formula  space group  case  functional  remark  result  measured
EuZn₂Ge₂  P4/nmm, no. 129  -  DFT-PBEsol  -  net magnetic moment 1.37 μB per atom  EuZn2Ge2 (I4/mmm): saturation moment per atom = 1.32 μB (powder, in a saturating field, 2 K, magnetization at 5.5 T)
Si₃C₅  P4̄3m, no. 215  -  LAK  -  formation energy 0.15 eV per atom  -
Pr2O3  P-3m1  -  MS2  -  net magnetic moment 0.80 μB per atom  -
ordered W₀.₅Mo₀.₅O₂  P6̄m2, no. 187  -  rev-vdW-DF2  -  density 8.253 g/cm³; mean distance to the nearest neighbour 2.044 Å; lattice constant a 2.825 Å; lattice constant c 10.01 Å; mean distance from the O site to its 3 nearest neighbours 2.044 Å  -
2H-SiC  P6₃mc, no. 186  B4-type starting model  DFT-PBEsol  doubtful: it includes the strain energy of another functional's geometry  formation energy -0.27 eV per atom  SiC (3C, F-43m): formation enthalpy = -62.7 kJ/mol (298 K)
FeCo₇  P4/mmm, no. 123  -  DFT (LDA)  -  net magnetic moment 1.66 μB per atom  -
NbCo  Pm3̄m, no. 221  -  DFT-PBEsol  -  net magnetic moment 0.84 μB per atom  -
ordered WS₀.₂₅Se₁.₇₅  P3m1, no. 156  ε_[112̄0] = -3%, uniaxial  PBE+D3(BJ)  -  mean transverse strain 0.478 %  -
WMoO6  -  sheet  DFT-PBE  doubtful  ionization potential 8.25 eV  -
Cs₂CaH₂Cl₂  P4/mmm, no. 123  using the Rb₂CaH₂Cl₂ cell parameters  PBE+D3(BJ)  -  mean electron effective mass 1.08 electron masses  -
Cs₂SiF₆  Fm3̄m, no. 225  at a pressure of 5 GPa  DFT-PBE  -  computed band gap 8.14 eV  -
Ag6Cr2O8BrCl  P4mm  -  DFT (LDA)  -  lattice constant a 7.162 Å; lattice constant c 5.207 Å; density 6.183 g/cm³; mean distance to the nearest neighbour 1.996 Å; shortest distance from Br to its first shell of neighbours 2.513 Å; longest distance from Br to its first shell of neighbours 2.701 Å  -